Computed values

compound	space group	lab value	functional	strongest Raman line [cm-1]	strongest Raman line percent of area	strongest Raman line efficiency [×10⁻⁹ per cm per sr]	total Raman efficiency [×10⁻⁹ per cm per sr]	mean electronic permittivity
orthorhombic ZnGa2O4 (zinc gallium oxide)	Imma, No. 74	ZnGa2O4 (Fd-3m): electronic permittivity = 3.78 (single crystal, infrared ellipsometry)	r²SCAN	722	35	31	89	4.01
triclinic Al1 In1 Se2 Te2 Zn1	P1, No. 1	-	r2SCAN+rVV10 and r2SCAN	120	53	6400	12000	7.31
hexagonal LaSeF (lanthanum fluoroselenide)	P63/mmc, No. 194	-	r²SCAN	78	94	560	600	5.78
cubic ordered In0.75Al0.25As	P-43m, No. 215	-	r2SCAN+rVV10 and r2SCAN	215	47	4300	9100	10.96